According to DFT-PBEsol, rhombohedral PbSTe3Zn3 [R3m] (using the HgZn3STe3 cell parameters) (remark: without LO-TO splitting) has a highest phonon wavenumber at q = 0 (without LO–TO splitting) of 314 1/cm.
According to optB88-vdW, MoSi2-type AlAu2 (remark: without LO-TO splitting) has a highest phonon wavenumber at q = 0 (without LO–TO splitting) of 172 1/cm.
When CsI (Pm-3m) at ambient pressure is measured, the highest zone-centre phonon is 63.7 cm⁻¹ (give or take 1.7). At the DFT-PBEsol level, B2 cesium iodide (2 GPa) (remark: without LO-TO splitting) shows a highest phonon wavenumber at q = 0 (without LO–TO splitting) of 79 1/cm.
At the DFT-r2SCAN level, monoclinic Ag2Co3Sn [C2/m] (remark: without LO-TO splitting) shows a highest phonon wavenumber at q = 0 (without LO–TO splitting) of 225 1/cm.
At the DFT-r2SCAN level, Ca4Zr3O10 [I4/mmm] (remark: without LO-TO splitting) shows a highest phonon wavenumber at q = 0 (without LO–TO splitting) of 800 1/cm.
According to DFT-PBEsol, trigonal AlF9Sc2 [P-3m1] (biaxial ε∥ = -0.8%, (0001) plane) (remark: without LO-TO splitting) has a highest phonon wavenumber at q = 0 (without LO–TO splitting) of 694 1/cm.
At the DFT-r2SCAN level, rhombohedral As2In7P2Sb3 [R3m] ([0001] axis strained uniaxially by -2.4%) (remark: without LO-TO splitting) shows a highest phonon wavenumber at q = 0 (without LO–TO splitting) of 315 1/cm.
According to PBEsol+SOC, tetragonal ordered Ti0.5Hf0.5O2 [I41/a] (remark: without LO-TO splitting) has a highest phonon wavenumber at q = 0 (without LO–TO splitting) of 770 1/cm.
According to DFT-HSE06, MgZnO2 [I41/amd] (remark: without LO-TO splitting) has a highest phonon wavenumber at q = 0 (without LO–TO splitting) of 514 1/cm.
According to DFT-r2SCAN, tetragonal CsF5Pb2 [I4/mmm] ([100] axis strained uniaxially by -0.8%) (remark: without LO-TO splitting) has a highest phonon wavenumber at q = 0 (without LO–TO splitting) of 303 1/cm.
At the DFT-PBEsol level, ilmenite-type zinc metastannate ([0001] axis strained uniaxially by +1.2%) (remark: without LO-TO splitting) shows a highest phonon wavenumber at q = 0 (without LO–TO splitting) of 603 1/cm.
At the PET-OMat-S (machine-learned potential) level, tetragonal LiPtTi4 [P4/mmm] (remark: without LO-TO splitting) shows a highest phonon wavenumber at q = 0 (without LO–TO splitting) of 377 1/cm.